DFT results

According to optB88-vdW, 3R-NbS2 has a lowest q = 0 optical phonon frequency ν_opt (minus sign if imaginary) of 206.6 1/cm.

At the DD-RSH-CAM level, SrAsH (space group P2_1/m, monoclinic) shows a computed min. direct gap of 1.640 eV.

At the MS-B86bl level, CdCuAg4 (space group C2/m, monoclinic) (remark: doubtful: it includes the strain energy of another functional's geometry) shows a formation energy of 0.02 eV/atom.

At the r2SCAN+rVV10 level, beta-HfNBr shows an atomic volume of 18.2 Å³ per atom. Experimentally, HfNBr (Pmmn) has a volume of 21.12 Å³/atom (diffraction).